Simulation summary

compound	space group	case	theory	result	experiment
BiGaO3	Pcca	-	r2SCAN meta-GGA	cell parameter a 5.432 Å; unit-cell edge length b 5.141 Å; c-axis length 9.968 Å; density ρ 7.796 g/cc; mean nearest-neighbor separation 1.917 Å	a = 5.416, b = 5.133, c = 9.937 Å (time-of-flight neutron powder diffraction, on the paper's own axes)
BaLaI5	No. 15	-	r2SCAN meta-GGA	cell parameter a 6.465 Å; unit-cell edge length b 22.36 Å; c-axis length 7.973 Å; density ρ 5.260 g/cc; mean nearest-neighbor separation 3.345 Å; conventional unit-cell parameter β 93.80 degrees	-
Cd5Sn3Se8	No. 166	(0001)-plane biaxial strain: +1.5%	r2SCAN meta-GGA	cell parameter a 8.360 Å; c-axis length 19.77 Å; density ρ 6.454 g/cc; mean nearest-neighbor separation 2.890 Å; minimum first-shell coordination distance d_min of Se 2.859 Å; longest Se bond length in the first coordination shell 2.987 Å	-
TiRhAg2	No. 139	-	r2SCAN meta-GGA	cell parameter a 3.747 Å; c-axis length 8.914 Å; density ρ 9.726 g/cc; mean nearest-neighbor separation 2.650 Å; minimum first-shell coordination distance d_min of Ag 2.650 Å; longest Ag bond length in the first coordination shell 2.911 Å	-
ordered ZnGa0.5Al0.5	No. 12	-	r2SCAN meta-GGA	cell parameter a 9.320 Å; unit-cell edge length b 2.808 Å; density ρ 6.100 g/cc; mean nearest-neighbor separation 2.764 Å; conventional unit-cell parameter β 99.74 degrees	-
Mg2Zn2S3Te	No. 38	under an applied pressure of 3 GPa	HSE06 hybrid DFT	cell parameter a 3.963 Å; unit-cell edge length b 8.029 Å; c-axis length 11.32 Å; density ρ 3.719 g/cc; mean nearest-neighbor separation 2.399 Å; minimum first-shell coordination distance d_min of S 2.351 Å	-
Mg4SnSb	No. 123	-	DFT (PBEsol)	cell parameter a 4.776 Å; c-axis length 6.848 Å; density ρ 3.590 g/cc; mean nearest-neighbor separation 2.917 Å	-
AgAl7	No. 69	-	r2SCAN meta-GGA	cell parameter a 5.711 Å; unit-cell edge length b 7.979 Å; c-axis length 11.38 Å; density ρ 3.800 g/cc; mean nearest-neighbor separation 2.821 Å	-
Mg2HgZn2S5	No. 119	under an applied pressure of 1.5 GPa	r2SCAN meta-GGA	cell parameter a 3.917 Å; c-axis length 28.06 Å; density ρ 4.168 g/cc; mean nearest-neighbor separation 2.382 Å	-
stannite Cu2HgSnS4	-	(001)-plane biaxial strain: +1.5%	r2SCAN meta-GGA	cell parameter a 5.671 Å; c-axis length 10.71 Å; density ρ 5.541 g/cc; mean nearest-neighbor separation 2.367 Å; minimum first-shell coordination distance d_min of S 2.318 Å; longest S bond length in the first coordination shell 2.582 Å	unstrained Cu2HgSnS4 (I-42m): a = 5.577 Å (powder X-ray diffraction); unstrained Cu2HgSnS4 (tetragonal, I-42m): density = 5.66 g/cm³ (from X-ray cell)
KTe	No. 55	(001)-plane biaxial strain: -0.8%	r2SCAN meta-GGA	cell parameter a 5.579 Å; unit-cell edge length b 10.74 Å; c-axis length 4.757 Å; density ρ 3.886 g/cc; mean nearest-neighbor separation 3.155 Å; minimum first-shell coordination distance d_min of Te 2.853 Å	-
ordered MgS0.5Te0.5	No. 160	-	r2SCAN meta-GGA	cell parameter a 4.275 Å; c-axis length 42.27 Å; density ρ 3.102 g/cc; mean nearest-neighbor separation 2.562 Å; minimum first-shell coordination distance d_min of Te 2.717 Å; longest Te bond length in the first coordination shell 2.788 Å	-